DFT results

Cd1 S6 Sn5 (Pm)
functional: rVV10
theoretical band gap: 0.59 eV

C5 Ge3 (P-43m)
functional: DFT-PBE
lowest optical phonon at the zone centre (negative if imaginary): 221.8 cm⁻¹

Pb1 S2 Sn1, 2D form, -0.75% in-plane biaxial strain
functional: RPBE
remark: doubtful
ionization potential: 4.73 eV

aluminium orthophosphate (I-4)
functional: DFT-PBE
volume: 15.8 Å³/atom
observed: AlPO4 (P3121): volume 12.86 Å³/atom (diffraction)

As6 Au1 Ga3 In2 (P3m1)
functional: PET-OMAD-S (machine-learned potential)
formation energy: -0.14 eV/atom

B1 N2 Sc1 (P3m1), at 4 GPa
functional: DFT-PBE
theoretical smallest direct gap: 1.993 eV

Lu2ScIn9 (P-3m1), -0.8% biaxial strain in the (11-20) plane
functional: DFT-PBE
volume: 24.0 Å³/atom

ordered Zr0.5Ti0.5O2 (Cmmm), +0.8% biaxial strain parallel to (100)
functional: rigid-ion Morse (force field)
energy relative to the unstrained cell: 2.163 meV/atom
mean in-plane stress, positive in tension: 3.681 GPa

WMo5 (P2/m)
functional: EAM (force field)
volume: 15.7 Å³/atom

CuPt-ordered GaAlAs2 (R3m), +2% biaxial strain in the (0001) plane, other dimensions held
functional: PW91
theoretical smallest direct gap: 0.308 eV

cubic dirubidium hexafluoromanganate, +1.6% biaxial strain parallel to (111)
functional: DFT (LDA)
magnetic moment: 0.33 μB/atom

CsCl-type cobalt monoaluminide
functional: PET-OMat-S (machine-learned potential)
shear modulus (Hill average): 101.8 GPa
Young's modulus (Hill average): 256.0 GPa
observed: Young's modulus 294 GPa (B2)